Simulation summary

Crystal & Space group & System & Method & Remark & Result & experiment \\
\hline
BaP$_{2}$O$_{4}$H$_{4}$ & Ccce & -0.5% strain applied along the [001] axis & BLYP+D3(BJ) & doubtful: it relaxed to a cell whose proportions differ from the given one's by over 8% & average electron effective mass 0.59 m_0 & - \\
cadmium sulphide & P6$_{3}$mc & initial space group P63mc & r2SCAN0 & - & calculated band gap 3.16 eV & CdS (phase not stated): band gap = 2.4 eV (bulk macrocrystals) \\
CsSnI$_{2}$Br perovskite & P4/mmm & - & DFT-PBEsol & doubtful & energy per atom referenced to the Pmmm structure -23.66 meV/atom & - \\
scandium dioxide & I4$_{1}$/amd & - & MACE-MPA-0 (machine-learned potential) & - & formation energy -2.73 eV atom⁻¹ & - \\
beta-magnesium molybdate & - & uniaxial [100] strain of +4.5%, laterally clamped & DFT-HSE06 & - & calculated minimum direct energy gap 5.325 eV; ΔE vs. the undeformed cell 11.46 meV/atom; uniaxial stress (tension positive) 6.159 GPa & MgMoO4 (C2/m): optical gap = 4.97 eV (the energy at which the edge's Urbach tails converge, from 100 to 500 K, by optical absorption, on a single crystal) \\
V$_{4}$Ru$_{8}$Ga$_{3}$Si & Pmmm & -3% strain applied along the [010] axis & AM05 & - & density of electronic states g(E) within roughly 0.4 eV on either side of the Fermi level 0.553 states/eV per atom & - \\
Ta$_{2}$Ni$_{5}$Pd$_{5}$ & Pmmm & -2% strain applied along the [010] axis & DFT-r2SCAN & - & calculated band gap 0.00 eV & - \\
YbHOSe & P2$_{1}$/m & - & DFT-r2SCAN & - & density ρ 7.077 g/cm³; average nearest-neighbor distance ⟨d$_{NN}$⟩ 1.738 Å; cell parameter a 5.599 Å; b 3.918 Å; c-axis lattice parameter 6.316 Å; lattice angle β of the conventional cell 114.3 ° & - \\
Al$_{2}$W$_{2}$O$_{7}$ & C2/m & - & AM05+U & - & density of electronic states g(E) within roughly 0.4 eV on either side of the Fermi level 0.273 states/eV per atom & - \\
SnZnSSe & R3m & - & DFT-r2SCAN & doubtful: it includes the strain energy of another functional's geometry & formation energy -0.50 eV atom⁻¹ & - \\
VRuPd2 & P4/mmm & - & TM & - & density of electronic states g(E) within roughly 0.2 eV on either side of the Fermi level 0.869 states/eV per atom; mean Fermi speed 2.989 10⁵ m/s & - \\
3R-copper scandium oxide & - & - & DFT-r2SCAN & - & calculated minimum direct energy gap 2.466 eV & optical gap = 3.88 eV (3-layer polytype, powder, UV-vis absorption spectra) \\